With r2SCAN+D4, we obtain for beta-As2Te3 a cell volume per atom of 28.5 Å³/atom. As measured, As2Te3 (C2/m) has a volume of 28.47 Å³/atom (diffraction).

Calculations on AgZn2InS4 (Pmn21, orthorhombic) with DFT-r2SCAN yield a cell volume per atom of 21.9 Å³/atom.

With DFT-r2SCAN, we obtain for Co7Al3 (P4/mmm, tetragonal) a cell volume per atom of 11.3 Å³/atom.

With r2SCAN+rVV10, we obtain for Hg4In5Te (C2/m, monoclinic) a cell volume per atom of 26.9 Å³/atom.

With DFT-HSE06, we obtain for Mg2CdZn2Se5 (Imm2) a cell volume per atom of 25.6 Å³/atom.

With HSE06+D3, we obtain for WZ InAs a cell volume per atom of 27.3 Å³/atom. In the lab, InAs (F-43m) shows a volume of 27.79 Å³/atom (diffraction).

With DFT-r2SCAN, we obtain for LaPdSbO6 (P312) a cell volume per atom of 13.8 Å³/atom.

Calculations on Sr2GeO4 (P21/c) with DFT-HSE06 yield a cell volume per atom of 15.0 Å³/atom.

With r2SCANh, we obtain for Nd3GaO6 (Cmc21, orthorhombic) a cell volume per atom of 14.9 Å³/atom. As measured, it has a volume of 14.77 Å³/atom (diffraction).

Calculations on NdFeGe2 (P21/m) with DFT (LDA) yield a cell volume per atom of 17.6 Å³/atom.

With DFT-PBEsol, we obtain for Ni2GaAl2 (P-3m1, trigonal) a cell volume per atom of 13.5 Å³/atom.

Calculations on LuPdP (Pnma, orthorhombic) with r2SCAN+rVV10 yield a cell volume per atom of 16.8 Å³/atom.